Simulation summary

formula	space group	experimental value	method	remark	result
YSc2InN4	I4/mmm, no. 139	-	PET-MAD-S 1.6 (machine-learned potential)	-	stiffness matrix element C44 127.2 GPa; VRH Poisson's ratio 0.225; v_L (polycrystal) 7.731 km s⁻¹; v_t (polycrystal) 4.607 km s⁻¹; Debye temperature (elastic) 652.9 K
β-Sn3N4	-	-	PET-MAD-S 1.6 (machine-learned potential)	-	stiffness matrix element C44 31.14 GPa
GaSc3O6	R-3, no. 148	-	SevenNet-l3i5 (machine-learned potential)	-	stiffness matrix element C44 60.32 GPa; VRH Poisson's ratio 0.287; v_L (polycrystal) 7.531 km s⁻¹; v_t (polycrystal) 4.119 km s⁻¹; Debye temperature (elastic) 597.3 K
Mn2ReCSn	P4/mmm, no. 123	-	MACE-MPA-0 (machine-learned potential)	-	stiffness matrix element C44 46.91 GPa; VRH Poisson's ratio 0.294; v_L (polycrystal) 4.440 km s⁻¹; v_t (polycrystal) 2.400 km s⁻¹; Debye temperature (elastic) 340.5 K
SnGe2Se3	P3m1, no. 156	-	PBEsol	doubtful	stiffness matrix element C44 42.08 GPa; VRH Poisson's ratio 0.236; v_L (polycrystal) 3.919 km s⁻¹; v_t (polycrystal) 2.304 km s⁻¹; Debye temperature (elastic) 266.7 K
PtNiCu3	P3m1	-	PET-OMat-S (machine-learned potential)	-	stiffness matrix element C44 31.27 GPa; VRH Poisson's ratio 0.411; v_L (polycrystal) 4.011 km s⁻¹; v_t (polycrystal) 1.558 km s⁻¹; Debye temperature (elastic) 219.6 K
Pb3S2Se	P-3m1, no. 164	-	PBEsol	-	stiffness matrix element C44 50.27 GPa; VRH Poisson's ratio 0.266; v_L (polycrystal) 3.550 km s⁻¹; v_t (polycrystal) 2.003 km s⁻¹; Debye temperature (elastic) 222.7 K
Ga2AlP2Sb	P3m1, no. 156	-	MACE-MPA-0 (machine-learned potential)	-	stiffness matrix element C44 30.48 GPa; VRH Poisson's ratio 0.296; Vickers hardness (empirical model) 4.947 GPa; v_L (polycrystal) 5.228 km s⁻¹; v_t (polycrystal) 2.813 km s⁻¹; Debye temperature (elastic) 326.9 K
Hg2Cd5S6Te	R3m, no. 160	-	PET-OMat-S (machine-learned potential)	-	stiffness matrix element C44 14.12 GPa; VRH Poisson's ratio 0.350; v_L (polycrystal) 3.542 km s⁻¹; v_t (polycrystal) 1.703 km s⁻¹; Debye temperature (elastic) 188.4 K
ordered InTe0.25Se0.5S0.25	P3m1, no. 156	-	MACE-MPA-0+D3(BJ) (machine-learned potential)	-	stiffness matrix element C44 7.37 GPa; VRH Poisson's ratio 0.293
SrTi3O6	P4/mmm, no. 123	-	MACE-MPA-0 (machine-learned potential)	-	stiffness matrix element C44 0.49 GPa; VRH Poisson's ratio 0.429
Al4HfNbC5	R3m, no. 160	-	MACE-MPA-0 (machine-learned potential)	-	stiffness matrix element C44 102.7 GPa
LaNi3Sn2	P6/mmm, no. 191	-	PET-OMat-S (machine-learned potential)	-	stiffness matrix element C44 46.72 GPa; VRH Poisson's ratio 0.307; v_L (polycrystal) 4.445 km s⁻¹; v_t (polycrystal) 2.347 km s⁻¹; Debye temperature (elastic) 294.3 K
Pd	Fm-3m	C44 = 71.73 GPa (single crystal, 300 K), Poisson's ratio = 0.39 (296 K, annealed), longitudinal speed of sound = 4540 m/s (fcc, 293 K), transverse speed of sound = 1900 m/s (fcc), Debye temperature = 275 K	PBEsol	-	stiffness matrix element C44 88.26 GPa; VRH Poisson's ratio 0.368; v_L (polycrystal) 4.851 km s⁻¹; v_t (polycrystal) 2.219 km s⁻¹; Debye temperature (elastic) 303.8 K
Ge5Sn7	P3m1	-	r2SCAN	doubtful	stiffness matrix element C44 25.60 GPa; VRH Poisson's ratio 0.236; Vickers hardness (empirical model) 4.923 GPa; v_L (polycrystal) 4.136 km s⁻¹; v_t (polycrystal) 2.433 km s⁻¹; Debye temperature (elastic) 258.4 K
ordered Sn0.1Si0.9	R3m, no. 160	-	GFN1-xTB (tight binding)	-	stiffness matrix element C44 33.35 GPa; VRH Poisson's ratio 0.291; Vickers hardness (empirical model) 5.764 GPa; v_L (polycrystal) 6.923 km s⁻¹; v_t (polycrystal) 3.757 km s⁻¹; Debye temperature (elastic) 440.1 K
ordered Ga0.5Al0.5As0.5Sb0.5	R3m, no. 160	-	PET-OMAD-S (machine-learned potential)	-	stiffness matrix element C44 28.02 GPa; VRH Poisson's ratio 0.266; Vickers hardness (empirical model) 4.561 GPa; v_L (polycrystal) 4.488 km s⁻¹; v_t (polycrystal) 2.536 km s⁻¹; Debye temperature (elastic) 283.7 K
MoSi4C5	P3m1	-	PET-OMAD-S (machine-learned potential)	-	stiffness matrix element C44 82.90 GPa
Co4NiAl5	P4/m	-	SevenNet-0 (machine-learned potential)	-	stiffness matrix element C44 99.41 GPa
ZrSiTe	P4/nmm, no. 129	-	MACE-MPA-0 (machine-learned potential)	-	stiffness matrix element C44 3.33 GPa; VRH Poisson's ratio 0.293; v_L (polycrystal) 3.356 km s⁻¹; v_t (polycrystal) 1.814 km s⁻¹; Debye temperature (elastic) 209.5 K
YCo3AlSi	P6_3/mmc, no. 194	-	MACE-MPA-0 (machine-learned potential)	-	stiffness matrix element C44 82.40 GPa
HfWC2	P4/mmm, no. 123	-	PET-OMAD-S (machine-learned potential)	-	stiffness matrix element C44 113.0 GPa; VRH Poisson's ratio 0.281; v_L (polycrystal) 5.843 km s⁻¹; v_t (polycrystal) 3.224 km s⁻¹; Debye temperature (elastic) 479.3 K
Sc3Y2N5	I4/mmm, no. 139	-	PET-OMat-S+D3(BJ) (machine-learned potential)	-	stiffness matrix element C44 139.2 GPa
In2GaAl3Sb6	P3m1, no. 156	-	PBE	-	stiffness matrix element C44 19.85 GPa; VRH Poisson's ratio 0.265; Vickers hardness (empirical model) 3.626 GPa; v_L (polycrystal) 3.962 km s⁻¹; v_t (polycrystal) 2.242 km s⁻¹; Debye temperature (elastic) 233.4 K
BaLu2Zr	P-6m2, no. 187	-	PET-OMat-S (machine-learned potential)	-	stiffness matrix element C44 2.75 GPa; VRH Poisson's ratio 0.385
Hf7Nb2	P-6m2, no. 187	-	PET-MAD-S 1.6 (machine-learned potential)	-	stiffness matrix element C44 38.63 GPa
ordered Mg0.5Cd0.5CoO2	P3m1, no. 156	-	PET-OMat-S (machine-learned potential)	not the ground state	stiffness matrix element C44 21.60 GPa; VRH Poisson's ratio 0.392; v_L (polycrystal) 5.361 km s⁻¹; v_t (polycrystal) 2.262 km s⁻¹; Debye temperature (elastic) 320.4 K
ZrCoNiSi2	I-4m2	-	SevenNet-0 (machine-learned potential)	-	stiffness matrix element C44 51.58 GPa; VRH Poisson's ratio 0.369; v_L (polycrystal) 6.061 km s⁻¹; v_t (polycrystal) 2.757 km s⁻¹; Debye temperature (elastic) 386.5 K
NbMo	Pm-3m, no. 221	-	PBE	-	stiffness matrix element C44 61.26 GPa; ħω_p (directional average) 8.212 eV; directionally averaged resistivity–mean free path product 6.454 10⁻¹⁶ Ω m²; VRH Poisson's ratio 0.335; v_L (polycrystal) 5.902 km s⁻¹; v_t (polycrystal) 2.943 km s⁻¹
GaYN2	R3m, no. 160	-	PET-OMat-S (machine-learned potential)	-	stiffness matrix element C44 21.62 GPa; VRH Poisson's ratio 0.371
Sr2PbMnO6	P-3m1, no. 164	-	CHGNet 0.3.0 (machine-learned potential)	not the ground state	stiffness matrix element C44 1.94 GPa; VRH Poisson's ratio 0.386; v_L (polycrystal) 3.467 km s⁻¹; v_t (polycrystal) 1.495 km s⁻¹; Debye temperature (elastic) 202.5 K
InAlPSb	P3m1	-	PET-MAD-S 1.6 (machine-learned potential)	-	stiffness matrix element C44 22.00 GPa; VRH Poisson's ratio 0.290; Vickers hardness (empirical model) 4.211 GPa; v_L (polycrystal) 4.602 km s⁻¹; v_t (polycrystal) 2.504 km s⁻¹; Debye temperature (elastic) 275.6 K